Simulation summary

r²SCAN run on Mn3Ni3BiP2 in P-6 finished: density of states within about 0.2 eV of the Fermi level = 0.429 states/eV per atom, spin polarisation near the Fermi level = -2.95 %, largest spin moment on one atom = 3.508 μB
LDA run on zinc-blende Si0.5Ge0.5 finished: computed band gap = 0.50 eV [observed: Si0.5Ge0.5 (alloy, amorphous): optical gap = 1.43 eV (film, hydrogenated a-Si,Ge:H, about 50 at.% Ge, magnetron sputtered, Tauc plot)]
r²SCAN run on HfTi7Si8 in Fmmm, +1% biaxial strain in the (100) plane finished: volume = 15.0 Å³/atom
LDA run on nickel monosilicide in Cmmm, constrained to the TiSi lattice finished: density of states within about 0.2 eV of the Fermi level = 0.735 states/eV per atom, largest spin moment on one atom = 0.000 μB
GGA-PBE run on bcc lanthanum metal finished: volume = 38.0 Å³/atom [observed: La (Fm-3m): volume = 37.13 Å³/atom (diffraction)]
PBE+D3(BJ) run on zinc monoselenide finished: volume = 22.7 Å³/atom [observed: volume = 22.76 Å³/atom (diffraction)]
r²SCAN0 run on Hf3TiO8 in P-4m2 finished: computed smallest direct gap = 4.945 eV
PET-OMat-S (machine-learned potential) run on disilver sulfide in P2_1/m finished: energy relative to the Cmcm structure = 0.00 meV/atom
PET-MAD-S 1.6 (machine-learned potential) run on ZrSiCSn in P3m1 finished: elastic constant C11 = 123.6 GPa, elastic constant C12 = 75.98 GPa, elastic constant C13 = 56.15 GPa, elastic constant C33 = 297.5 GPa, elastic constant C44 = -133.7 GPa
GGA-PBE run on B2 HfCo (remark: not the ground state; doubtful) finished: largest spin moment on one atom = 0.855 μB
GGA-PBE run on ordered Ga1.5Al0.5O3 in Cm, at 4 GPa finished: volume = 10.5 Å³/atom
PBE+U run on AgGeVO5 in C2/c finished: magnetic moment = 0.00 μB/atom
GGA-PBEsol run on titanium(IV) oxide in Pnma, -1.5% biaxial strain parallel to (001) finished: computed smallest direct gap = 3.186 eV [observed: unstrained TiO2 (anatase, I41/amd): smallest direct gap = 3.5 eV]
GGA-PBEsol run on ordered In0.5Ga1.5NSb in Cm finished: formation energy = -0.03 eV/atom
r²SCAN run on Nb2WMo2 in R-3m, -3% biaxial strain parallel to (0001) finished: lattice constant a = 4.405 Å, lattice constant c = 14.49 Å, density = 11.49 g/cm³, mean distance to the nearest neighbour = 2.706 Å, shortest distance from Mo to its first shell of neighbours = 2.693 Å, longest distance from Mo to its first shell of neighbours = 2.922 Å
RPBE+D3 run on Sb3GaSe4Te2, sheet, +6% biaxial strain in its plane (remark: doubtful) finished: ionization potential = 4.76 eV
SevenNet-l3i5+D3(BJ) (machine-learned potential) run on BaAgAs in P6_3/mmc, +0.75% uniaxial strain parallel to [0001] finished: volume = 27.5 Å³/atom [observed: unstrained BaAgAs (P63/mmc): volume = 27.32 Å³/atom (diffraction)]
PET-OMAD-S (machine-learned potential) run on Ga5AlAs6 in P3m1, +1.2% biaxial strain parallel to (0001) finished: volume = 23.2 Å³/atom
SevenNet-l3i5 (machine-learned potential) run on CuSnZn2O4 in C2/m (remark: without LO-TO splitting) finished: highest zone-center phonon = 589 cm-1
MACE-MPA-0 (machine-learned potential) run on ordered In0.5Ga0.5P0.5As0.5 in P3m1, -0.8% biaxial strain parallel to (0001) finished: energy relative to the unstrained cell = 1.262 meV/atom, mean in-plane stress, positive in tension = -1.006 GPa
PBE+D3(BJ) run on ordered SnS1.5Se0.5 in P3m1, +2% (0001) biaxial strain, out-of-plane dimension fixed finished: mean distance to the nearest neighbour = 2.632 Å, shortest distance from S to its first shell of neighbours = 2.612 Å, longest distance from S to its first shell of neighbours = 2.620 Å
GGA-PBEsol run on Mg3Zn5O8 in P3m1, +1.5% shear strain between [11-20] and [0001] finished: hole mass (harmonic mean over directions) = 0.910 m_e, energy relative to the unstrained cell = 0.321 meV/atom, shear stress = 0.611 GPa
GGA-PBEsol run on L12 triiron aluminide in Pm-3m, spin-restricted finished: density of states within about 0.4 eV of the Fermi level = 2.216 states/eV per atom, energy relative to the ferromagnetic start = 342.9 meV per Fe atom
AM05 run on elemental bismuth-I, -1.5% uniaxial strain parallel to [1-100] finished: energy relative to the unstrained cell = 1.287 meV/atom, uniaxial stress, positive in tension = -0.772 GPa
MACE-MPA-0 (machine-learned potential) run on orthorhombic SbNi3 finished: volume = 12.9 Å³/atom [observed: volume = 13.02 Å³/atom (diffraction)]
GGA-PBEsol run on diniobium pentoxide in Cmmm, -0.8% uniaxial strain parallel to [100] finished: computed smallest direct gap = 2.216 eV [observed: unstrained Nb2O5 (orthorhombic T-phase, Pbam): band gap = 3.42 eV (powder, UV-vis spectroscopy)]
GGA-PBEsol run on Ru5Ir in P-6m2 finished: formation energy = -0.02 eV/atom
r²SCAN run on Pd3Sb in I-4 finished: density of states within about 0.4 eV of the Fermi level = 0.361 states/eV per atom
GW (G0W0@PBE) run on NaCaP in P-62m finished: computed band gap = 2.30 eV
GGA-PBE run on ordered Sc0.5Al0.5N in P4/mmm, -1% biaxial strain parallel to (110) (remark: without LO-TO splitting) finished: highest zone-center phonon = 638 cm-1
GGA-PBEsol run on Hf2ZrTiN4 in P2/m finished: lattice constant a = 5.452 Å, lattice constant b = 3.157 Å, lattice constant c = 5.456 Å, density = 10.36 g/cm³, mean distance to the nearest neighbour = 2.217 Å, β of the conventional cell = 109.6 °
GGA-PBE run on TaIrCo2 in P4/mmm, +1.12% shear strain between [110] and [001] finished: density of states within about 0.2 eV of the Fermi level = 0.820 states/eV per atom, mean Fermi velocity = 2.989 10⁵ m/s, energy relative to the unstrained cell = 0.978 meV/atom, shear stress = 2.124 GPa